Within DFT-r2SCAN, cubic FeGe is found to have a formation energy of 0.11 eV per atom.
Experimentally, AlCe3 (P63/mmc) has a formation enthalpy of -22 kcal/mol (298 K). Within r2SCANh, α-AlCe<sub>3</sub> is found to have a formation energy of -0.35 eV per atom.
Within r2SCAN-L, alpha-AlC<sub>2</sub>Ti<sub>3</sub> is found to have a formation energy of -0.85 eV per atom.
In the lab, O3V2 (R-3c) shows a formation enthalpy of -2.5264 eV/atom (corundum, 298.15 K, combustion calorimetry). Within DFT-PBE, corundum-type O<sub>3</sub>V<sub>2</sub> (space group No. 167) is found to have a formation energy of -2.28 eV per atom.
Measurements on PtS (P42/mmc) find a formation enthalpy of -81.6 kJ/mol (cooperite). Within DFT-r2SCAN, cooperite (PtS) is found to have a formation energy of -0.55 eV per atom.
In experiments on Ga3Sc5 (P63/mcm), the formation enthalpy is -475.2 kJ/mol (powder, 298 K, direct synthesis calorimetry). Within revPBE, Ga<sub>3</sub>Sc<sub>5</sub> (space group No. 193) is found to have a formation energy of -0.51 eV per atom.
Within DFT-PBEsol, CsCuS<sub>6</sub> (space group No. 2) is found to have a formation energy of -0.36 eV per atom.
Dy3Ga5O12 (space group Ia-3d) was studied in HSE06+D3, where its formation energy equals -2.77 eV per atom.
O<sub>11</sub>Pr<sub>2</sub>Te<sub>4</sub> (space group No. 15) was studied in rVV10, where its formation energy equals -1.96 eV per atom.
rhombohedral AgO<sub>3</sub>Ta (space group No. 161) was studied in B3LYP, where its formation energy equals -2.25 eV per atom.
Within r2SCAN, corrected for spin-orbit coupling, Na<sub>2</sub>S<sub>6</sub>Sn<sub>2</sub>Zn (space group No. 43) is found to have a formation energy of -0.85 eV per atom.
As measured, Ga2Ru (Fddd) has a formation enthalpy of -123 kJ/mol (powder, high-temperature direct synthesis calorimetry). Within PBE+D3, Ga<sub>2</sub>Ru (space group No. 70) is found to have a formation energy of -0.45 eV per atom.
In experiments on Pd3Pb (Pm-3m), the formation enthalpy is -118.4 kJ/mol (high-temperature direct synthesis calorimetry). Within PBE0, Pd3Pb (space group Pm-3m) is found to have a formation energy of -0.48 eV per atom.
Au<sub>3</sub>Tm (space group No. 59) was studied in revPBE, where its formation energy equals -0.72 eV per atom.
Within DFT-r2SCAN, wurtz-stannite CdCu<sub>2</sub>S<sub>4</sub>Si is found to have a formation energy of -0.64 eV per atom.
As measured, Cl2Ni (R-3m) has a formation enthalpy of -305 kJ/mol (trigonal, 298 K). CdCl2-type Cl<sub>2</sub>Ni was studied in r2SCAN+rVV10, where its formation energy equals -1.13 eV per atom.
Within HSE06+D3, Co<sub>4</sub>Nb<sub>2</sub>O<sub>9</sub> (space group No. 165) (remark: D3 may have made this false) is found to have a formation energy of -2.08 eV per atom.
In experiments on B3NaO5 (P21/c), the formation enthalpy is -2299.1 kJ/mol, or -2.6476 eV/atom (monoclinic, 298 K). B<sub>3</sub>NaO<sub>5</sub> (space group No. 14) was studied in PBE+D3, where its formation energy equals -2.40 eV per atom.
Measurements on Li2Se (Fm-3m) find a formation enthalpy of -96 kcal/mol (298 K). antifluorite Li<sub>2</sub>Se was studied in DFT-PBEsol, where its formation energy equals -1.26 eV per atom.
Within SCAN, NaBaP3O9 (space group P212121) is found to have a formation energy of -2.66 eV per atom.
Measurements on Mn2O4Zn (I41/amd) find a formation enthalpy of -1337 kJ/mol (hetaerolite, 298.15 K). tetragonal spinel Mn<sub>2</sub>O<sub>4</sub>Zn was studied in r2SCAN+D4, where its formation energy equals -2.04 eV per atom.
Ba<sub>2</sub>InSbSe<sub>5</sub> (space group No. 36) was studied in r2SCAN, corrected for spin-orbit coupling, where its formation energy equals -1.39 eV per atom.
As measured, RbSb (P212121) has a formation enthalpy of -100 kJ/mol (298.15 K, National Bureau of Standards selected value). Within rev-vdW-DF2, RbSb (space group No. 19) is found to have a formation energy of -0.45 eV per atom.
In the lab, ZrNi (Cmcm) shows a formation enthalpy of -101 kJ/mol (give or take 0.016, by direct synthesis calorimetry). B33 ZrNi (space group Cmcm) was studied in DFT-PBE, where its formation energy equals -0.48 eV per atom.